spinel MgGa2O4 (Fd-3m), +4.5% biaxial strain in the (001) plane, other dimensions held / revPBE / calculated smallest direct gap: 2.261 eV
beta-GaS (P63/mmc) / HSE06 / calculated smallest direct gap: 2.591 eV [expt.: smallest direct gap 2.92 eV (modulated reflectance at room temperature)]